At the DFT (PBEsol) level, Pd3Ge [Fm-3m] (at 15 GPa) shows an electronic density of states near the Fermi level (within about 0.2 eV) of 0.436 states/eV per atom, a ⟨v_F⟩ of 7.588 10⁵ m/s, an elastic modulus C11 of 250.1 GPa, an elastic modulus C12 of 276.9 GPa and an elastic modulus C44 of 61.67 GPa.
At the DFT-LDA level, Be3MnCoZn3 [P-4m2] (+1.5% shear strain between [110] and [001]) shows a nearest-neighbor distance averaged over all atoms of 2.369 Å, a smallest first-neighbour distance of beryllium of 2.332 Å and a longest Be bond length in the first coordination shell of 2.512 Å.
According to PBEsol+D3(BJ)+U, rhombohedral GdGa3O6 [R3] has a largest single-site spin moment (m_max) of 6.851 μB.
At the MACE-MPA-0 (machine-learned potential) level, rhombohedral GaAlO3 [R32] (under biaxial strain of -3.6% in the (10-10) plane, other dimensions fixed) shows an elastic strain energy of 41.97 meV/atom and an average in-plane stress (tensile positive) of -21.61 GPa.
At the MACE-MPA-0+D3(BJ) (machine-learned potential) level, α-cristobalite SiO2 [P4_12_12] shows an average volume per atom of 14.0 Å3/atom. When SiO2 (P41212) is measured, the volume is 14.35 Å³/atom (diffraction).
According to PBE0@PBE, a freestanding sheet of Bi2S3 (isotropic in-plane strain of +1%) has an ionization potential (IP) of 7.21 eV.
According to MACE-MPA-0+D3(BJ) (machine-learned potential), trigonal CaZn2P2 [P-3m1] (under biaxial strain of +3% in the (10-10) plane, other dimensions fixed) has an elastic strain energy of 17.45 meV/atom and an average in-plane stress (tensile positive) of 4.628 GPa.
At the r2SCAN meta-GGA level, Ba2ZrTiO6 [P4/mmm] (started as P4mm) (remark: doubtful: it includes the strain energy of another functional's geometry) shows an energy relative to the P4/mmm phase of 0.05 meV/atom.
According to DFT (PBEsol), rhombohedral SrMgS2 [R-3m] (+2% axial strain in the [11-20] direction) has a computed bandgap of 2.43 eV.
According to DFT-LDA, PdNi3Ge4 [Pm] (-0.8% biaxial strain in the (010) plane) has an electronic density of states near the Fermi level (within about 0.2 eV) of 0.276 states/eV per atom, an elastic strain energy of 0.630 meV/atom and an average in-plane stress (tensile positive) of -1.022 GPa.
According to GFN1-xTB (tight binding), tetragonal ZrGeSi4N8 [I-4] has a lowest zone-centre optic mode frequency (negative when imaginary) of 82.41 cm-1.
According to PBE0@PBE, w-BN (biaxially strained by -1.5% in the (0001) plane) has a computed bandgap of 7.08 eV. Experiment gives unstrained BN (phase not stated) a band gap of 6.4 eV (300 K, indirect).
At the PET-OMat-S (machine-learned potential) level, orthorhombic W5HfSi9 [Fmm2] shows a lowest zone-centre optic mode frequency (negative when imaginary) of 44.61 cm-1.
At the r2SCAN meta-GGA level, tetragonal LuPrSn6 [P4/mmm] (biaxially strained by -0.8% in the (001) plane) shows a net magnetization of 0.32 Bohr magnetons per atom.
According to DFT (PBE), tetragonal CaLaAlO4 [I4mm] (biaxially strained by +2% in the (110) plane) has an elastic strain energy of 8.431 meV/atom and an average in-plane stress (tensile positive) of 5.519 GPa.
According to DFT (PBE), tetragonal Ir2Cu [I4/mmm] has a density of 17.85 g cm⁻³, a nearest-neighbor distance averaged over all atoms of 2.671 Å, a cell parameter a of 2.721 Å, a lattice parameter c of 11.26 Å and an average distance from the Ir site to its 12 nearest neighbors of 2.693 Å.
At the PW91 level, Li2HfWO6 [R3] (-4.5% uniaxial strain along [0001], other dimensions held) shows a computed minimum vertical band gap of 3.266 eV.
According to B3LYP, trigonal Sb6TeSe5 [P3m1] (remark: doubtful: the step to a band edge, which was taken from another method's bands, may not hold here) has a computed bandgap of 0.75 eV.
At the SevenNet-0 (machine-learned potential) level, tetragonal Pb2HfNbO6 [P4/mmm] shows an average volume per atom of 14.2 Å3/atom.
At the PBE0 level, trigonal MgGeN2 [P3m1] (under biaxial strain of +3% in the (0001) plane, other dimensions fixed) shows a computed bandgap of 1.72 eV. When MgGeN2 (Pna21) is measured, the band gap is 4.28 eV (film, optical transmittance).
At the optB88-vdW level, orthorhombic LiSbSe2 [Cmme] (remark: doubtful: it includes the strain energy of another functional's geometry) shows a total-energy difference E − E(ordered I41/amd) of 11.09 meV/atom.
According to PBE+U, YCrO3 [Pnma] has a cell parameter a of 5.599 Å, a unit cell dimension b of 7.651 Å and a lattice parameter c of 5.306 Å. In experiments on YCrO3 (Pnma), a = 5.512, b = 7.535, c = 5.246 Å (orthorhombic distorted perovskite, ceramic, 300 K, Pnma setting, powder XRD, on the paper's own axes).
At the PBE+D3(BJ) level, trigonal MoVSSe3 [P3m1] (biaxially strained by +2% in the (0001) plane) shows an average volume per atom of 19.3 Å3/atom.
According to DFT (PBEsol), rhombohedral Ge3Si3N8 [R3] (biaxially strained by -1% in the (10-10) plane) has a lattice parameter c of 5.698 Å, a density of 4.773 g cm⁻³, a nearest-neighbor distance averaged over all atoms of 1.759 Å, a smallest first-neighbour distance of nitrogen of 1.727 Å, a longest N bond length in the first coordination shell of 1.850 Å and a perpendicular strain ε_⊥ along the (10-10) normal of 0.716 %.